DFT results

[r²SCAN] Co2MnAl intermetallic (space group Fm-3m), (2 1 0)-oriented surface: surface energy γ = 2.40 J/m^2
[PBEsol] LiCa2Cu2 intermetallic (space group Cmmm): bulk modulus K = 30 GPa
[r²SCAN] diopside (calcium magnesium metasilicate): volume = 11.0 Å³ per atom [experiment: volume 10.93 Å³/atom (10 K, diffraction)]
[r²SCAN] spinel cadmium indate (space group Fd-3m): formation energy = -1.70 eV/atom
[RPBE] Mn2FeSi (space group F-43m), (110) surface, slab: large: RPBE adsorption energy of N = -1.21 eV, RPBE adsorption energy of O = -1.00 eV, difference in energy of adsorption (N minus O) at the GGA-RPBE level = -0.201 eV
[r²SCAN] potassium strontium tantalum oxide K2SrTa2O7 (space group I4/mmm): bulk modulus K = 111 GPa
[the study of doping limits (r2SCAN, against HSE06's band edges)] copper magnesium vanadium oxide CuMgVO4 (space group Cmcm): n-type doping limit (E_CBM − E_F) = 1.436 eV, p-type doping limit relative to the valence band maximum = 0.16 eV
[r²SCAN] YPd2O4 (space group I41/a), neutral O vacancy, O-rich: defect formation energy = 2.46 eV
[r²SCAN] Nb1 O4 Si1 (space group Amm2): volumetric mass density = 4.43 g cm⁻³, ΔE vs. competing phases = 96 meV per atom, energy of cohesion = 6.56 eV/atom
[r²SCAN] Ni5Al6 intermetallic (space group Immm), (1 0 0)-oriented surface, treated as non-magnetic: surface energy γ = 1.80 J/m^2
[HSE06] SrAl2Te2Se2 (space group Cccm): calculated band gap = 2.90 eV
[HSE06] SiPN3 (space group Cc): calculated band gap = 5.75 eV
[r2SCAN+rVV10] Cs8Au8OsI15Br8 (space group Cm): volume = 38.9 Å³ per atom
[r²SCAN] indium titanium nitride InTi3N2 (space group P63/mmc): formation energy = -1.45 eV/atom
[HSE06] nickel titanium molybdenum oxide Ni16Ti7MoO32 (space group P-43m): volumetric mass density = 5.37 g cm⁻³, ΔE vs. competing phases = 13 meV per atom
[r²SCAN] CaTi2Rh3 (space group P4/mmm): elastic shear modulus = 53 GPa, Young's modulus (Y) = 140 GPa